Simulation summary

Formula & Space group & System & lab value & Theory & Remark & Result \\
\hline
orthorhombic B2NbSc & Pmn21, no. 31 & - & - & PET-MAD-S 1.6 (machine-learned potential) & - & minimum optical phonon frequency ω_min at the Γ point (imaginary modes negative) 178.1 cm^-1 \\
rock salt zirconium(III) nitride & - & (110) slab, thickness t = 9.6 Å & - & LDA & - & electronic density of states near the Fermi level (within about 0.2 eV) 0.349 states/eV per atom \\
trigonal AlAs3GaIn & P3m1, no. 156 & (11-20) slab, thickness t = 4.1 Å & - & HSE06@PBE & - & electron affinity (EA) 3.34 eV \\
Al3V3C4O4 & Pm & - & - & GGA-PBE & - & lattice parameter a 7.555 angstrom; length of lattice vector b 3.262 angstrom; cell length c 7.828 angstrom; β (conventional cell) 115.6 degrees \\
SiO2 & Cc & - & volume 14.65 Å³/atom (diffraction) & GGA-PBEsol & - & volume 15.5 Å³/atom \\
trigonal Mg3S2Se & P3m1, no. 156 & - & - & HSEsol & - & computed largest E_g near the Fermi energy 3.639 eV; computed highest occupied to lowest unoccupied eigenvalue gap 3.639 eV \\
AuInSn2 & - & (110)-oriented film, film thickness ~7 Å, plane indexed on the ordered lattice, Ag replacing the outermost In atoms & - & r²SCAN & doubtful & electron work function 4.47 eV \\
HfS2 (hafnium(IV) sulfide) & - & substitutional antimony on the sulfur site in a sheet, 12.5% Sb doping & - & LAK & doubtful & electron work function 5.60 eV \\